{"formula": "MgV2O4", "sg": "I4_1/amd, No. 141", "xc": "r2SCAN+rVV10", "remark": "not the ground state", "density of states N(E) averaged over approximately E_F ± 0.4 eV [states/eV per atom]": 0.510, "spin polarization near the Fermi level [%]": 99.38, "highest spin moment of any atom [μB]": 1.641, "measured": "ordered moment 0.7 μB (for V, neutron diffraction)"}
{"formula": "B20 PtAl", "case": "Mn-on-Pt substitution, sublattice concentration 1/16", "xc": "r²SCAN", "density of states N(E) averaged over approximately E_F ± 0.4 eV [states/eV per atom]": 0.172, "spin polarization near the Fermi level [%]": -36.10, "M_tot per cell [μB]": 4.05, "highest spin moment of any atom [μB]": 3.702}
{"formula": "Nb6Se3S", "sg": "Amm2", "xc": "MS-B86bl", "density of states N(E) averaged over approximately E_F ± 0.4 eV [states/eV per atom]": 0.511}
{"formula": "hexagonal WC", "xc": "TM", "density of states N(E) averaged over approximately E_F ± 0.4 eV [states/eV per atom]": 0.152}
{"formula": "V13Cr3", "sg": "Amm2", "xc": "r²SCAN", "density of states N(E) averaged over approximately E_F ± 0.4 eV [states/eV per atom]": 1.346}
{"formula": "TaW3Se5Te3", "sg": "Pm, No. 6", "case": "neutral Ta on the W site (next to 3 Se and 3 Te), simulation box of 24 atoms", "xc": "r²SCAN", "density of states N(E) averaged over approximately E_F ± 0.4 eV [states/eV per atom]": 0.345}
{"formula": "In3Se2", "sg": "R-3m, No. 166", "case": "S-on-Se substitution, sublattice concentration 1/14", "xc": "r2SCAN+rVV10+SOC", "density of states N(E) averaged over approximately E_F ± 0.4 eV [states/eV per atom]": 0.246}
{"formula": "RuIr7", "sg": "Fm-3m, No. 225", "case": "Mn-on-Ir substitution (next to 12 Ir), sublattice concentration 1/28", "xc": "PBEsol", "density of states N(E) averaged over approximately E_F ± 0.4 eV [states/eV per atom]": 0.958, "spin polarization near the Fermi level [%]": 0.30, "highest spin moment of any atom [μB]": 2.227}
{"formula": "Mo4Ni3", "sg": "Cmmm, No. 65", "xc": "r2SCAN+rVV10", "remark": "doubtful: the cells may be in different spin or electronic states, so their differences needn't come from the stated change", "density of states N(E) averaged over approximately E_F ± 0.4 eV [states/eV per atom]": 1.089}
{"formula": "Sc5Pt4Ga", "sg": "P4/mmm, No. 123", "case": "neutral Pt on the Sc site (next to 8 Pt and 6 Sc), simulation box of 40 atoms", "xc": "PBEsol", "density of states N(E) averaged over approximately E_F ± 0.4 eV [states/eV per atom]": 0.562}
{"formula": "ε-Ti2N", "case": "K-on-Ti substitution, sublattice concentration 1/16", "xc": "r²SCAN", "density of states N(E) averaged over approximately E_F ± 0.4 eV [states/eV per atom]": 0.573}
{"formula": "ordered BaIrSn0.5Si0.5", "sg": "P4mm, No. 99", "case": "Sb-on-Sn substitution, sublattice concentration 1/4", "xc": "LDA", "density of states N(E) averaged over approximately E_F ± 0.4 eV [states/eV per atom]": 0.585}
{"formula": "LaAg5", "sg": "F-43m, No. 216", "xc": "HSE06", "density of states N(E) averaged over approximately E_F ± 0.4 eV [states/eV per atom]": 0.428}
{"formula": "perovskite YTiO3", "sg": "Pnma, No. 62", "case": "Pt-on-Ti substitution, sublattice concentration 1/8", "xc": "PBEsol", "remark": "doubtful: the moment doesn't fit the electron count, so bands are partly filled on this k-mesh", "density of states N(E) averaged over approximately E_F ± 0.4 eV [states/eV per atom]": 0.398, "spin polarization near the Fermi level [%]": 44.90, "M_tot per cell [μB]": 4.313, "highest spin moment of any atom [μB]": 0.569}
{"formula": "Ba3RuCu2O9", "sg": "P-3m1, No. 164", "xc": "r²SCAN", "density of states N(E) averaged over approximately E_F ± 0.4 eV [states/eV per atom]": 0.408, "spin polarization near the Fermi level [%]": 57.29, "highest spin moment of any atom [μB]": 0.912}
{"formula": "BaSrPtZn", "sg": "R3m, No. 160", "case": "Ca-on-Sr substitution, sublattice concentration 1/7", "xc": "r2SCAN+SOC", "density of states N(E) averaged over approximately E_F ± 0.4 eV [states/eV per atom]": 0.703}
{"formula": "permingeatite (Cu3SbSe4)", "case": "Ga-on-Sb substitution, sublattice concentration 1/4", "xc": "PBEsol", "density of states N(E) averaged over approximately E_F ± 0.4 eV [states/eV per atom]": 0.415}
{"formula": "TiRhAs", "sg": "P31m, No. 157", "case": "neutral Rh vacancy, simulation box of 27 atoms", "xc": "vdW-DF-cx", "density of states N(E) averaged over approximately E_F ± 0.4 eV [states/eV per atom]": 0.792}
{"formula": "L12 NbRu3", "sg": "Pm-3m", "case": "Hf substituting for Nb, 1 in 8", "xc": "HSE06", "density of states N(E) averaged over approximately E_F ± 0.4 eV [states/eV per atom]": 0.857}
{"formula": "SnPt4Se10", "sg": "P-3m1, No. 164", "case": "S-on-Se substitution (site 5 of 5), dopant: S, 10%", "xc": "OFR2", "density of states N(E) averaged over approximately E_F ± 0.4 eV [states/eV per atom]": 0.179}
{"formula": "Y6Sn3N2", "sg": "I4/mmm, No. 139", "xc": "HSE06", "density of states N(E) averaged over approximately E_F ± 0.4 eV [states/eV per atom]": 0.085}
{"formula": "ZrNiAuAl", "sg": "P-6m2, No. 187", "case": "Li-on-Ni substitution, sublattice concentration 1/8", "xc": "LDA", "density of states N(E) averaged over approximately E_F ± 0.4 eV [states/eV per atom]": 0.487}
{"formula": "Sc2Rh5B2Si", "sg": "P4/mbm, No. 127", "case": "Ge-on-Si substitution, sublattice concentration 1/4", "xc": "HISS", "density of states N(E) averaged over approximately E_F ± 0.4 eV [states/eV per atom]": 0.158}
{"formula": "TaPtSSe3", "sg": "P3m1, No. 156", "case": "neutral Se vacancy (site 3 of 3), simulation box of 24 atoms", "xc": "r2SCAN+D3(BJ)", "density of states N(E) averaged over approximately E_F ± 0.4 eV [states/eV per atom]": 0.386}
{"formula": "Ta3Nb4CN6", "sg": "I4mm, No. 107", "case": "Sb-on-Nb substitution (site 3 of 4), dopant: Sb, 12.5%", "xc": "HISS", "density of states N(E) averaged over approximately E_F ± 0.4 eV [states/eV per atom]": 0.295}
{"formula": "La2Rh3CuGa4", "sg": "P-4m2, No. 115", "case": "Pt-on-Rh substitution (4-fold site), dopant: Pt, 8.33%", "xc": "r2SCAN+SOC", "density of states N(E) averaged over approximately E_F ± 0.4 eV [states/eV per atom]": 0.662}
{"formula": "Zr3Ge2", "sg": "P4/mbm, No. 127", "xc": "HSE06", "density of states N(E) averaged over approximately E_F ± 0.4 eV [states/eV per atom]": 0.584}
{"formula": "Fe5Co7", "sg": "P3m1, No. 156", "xc": "HSE06", "density of states N(E) averaged over approximately E_F ± 0.4 eV [states/eV per atom]": 0.437, "spin polarization near the Fermi level [%]": -48.21, "highest spin moment of any atom [μB]": 3.219}
{"formula": "PdNiSb", "sg": "F-43m, No. 216", "case": "Si-on-Sb substitution, sublattice concentration 1/8", "xc": "PBEsol", "density of states N(E) averaged over approximately E_F ± 0.4 eV [states/eV per atom]": 0.668}
{"formula": "TiTaAlN", "sg": "P-6m2, No. 187", "xc": "MVS", "density of states N(E) averaged over approximately E_F ± 0.4 eV [states/eV per atom]": 0.409}
{"formula": "eta-Ti4Ni2O", "case": "Pt-on-Ni substitution, sublattice concentration 1/8", "xc": "r²SCAN", "density of states N(E) averaged over approximately E_F ± 0.4 eV [states/eV per atom]": 0.800, "spin polarization near the Fermi level [%]": 15.03, "M_tot per cell [μB]": 7.142, "highest spin moment of any atom [μB]": 0.393}
{"formula": "HfNiP", "sg": "Pnma, No. 62", "xc": "r²SCAN", "density of states N(E) averaged over approximately E_F ± 0.4 eV [states/eV per atom]": 0.466}